Computed values

* half-Heusler NiSbSc, (1 1 0) surface, 10.7 Å film: PBE calculated E<sub>g</sub> 0.00 eV [observed: bulk NiSbSc (F-43m): band gap = 0.38 eV (Arrhenius fit of resistivity)]
* NiPdSi<sub>2</sub> [Pmn2<sub>1</sub>], (0 1 0) surface, 5.4 Å film: vdW-DF calculated E<sub>g</sub> 0.00 eV
* BiK<sub>2</sub>O<sub>6</sub>Sb [R3]: PBE+D3(BJ) calculated E<sub>g</sub> 1.55 eV
* AlCu, (110) film, about 14 Å thick: LDA calculated E<sub>g</sub> 0.00 eV
* Sn2GeSiO8 [Pmmm]: HSE06 calculated E<sub>g</sub> 2.99 eV
* Al<sub>2</sub>GaP<sub>3</sub> [Imm2], (0 1 0) surface, 17.4 Å film: r2SCAN calculated E<sub>g</sub> 1.46 eV
* AgAl<sub>3</sub> [C2/m], (0 1 0) surface, 8.9 Å film: PBE calculated E<sub>g</sub> 0.00 eV
* AgIn [P-6m2], (11-20) surface, 11.1 Å film: PBEsol calculated E<sub>g</sub> 0.00 eV
* AlInNSb [P3m1], (11-20) surface, 9.7 Å film: PBEsol calculated E<sub>g</sub> 0.00 eV
* Hg2SiO4 [Fddd], sheet, 2 layers: PBE+D3(BJ) calculated E<sub>g</sub> 2.74 eV
* Pt<sub>2</sub>Si<sub>3</sub> [P6<sub>3</sub>/mmc]: LDA calculated E<sub>g</sub> 0.00 eV
* GeSiW [Cmmm], (0 1 0) surface, 8.0 Å film: r2SCAN calculated E<sub>g</sub> 0.00 eV
* ZrVC2 [R-3m], (11-20) surface, 6.2 Å film: PBEsol calculated E<sub>g</sub> 0.00 eV
* vacancy-ordered double perovskite Br<sub>6</sub>Rb<sub>2</sub>Sn: PBEsol calculated E<sub>g</sub> 1.11 eV
* HfO<sub>4</sub>Si [Cmmm], (0 1 0) surface, 9.8 Å film: r2SCANh calculated E<sub>g</sub> 2.46 eV [observed: bulk HfO4Si (amorphous): band gap = 6.0 eV]
* InP, (110) surface slab, about 8 Å thick: PBEsol calculated E<sub>g</sub> 1.27 eV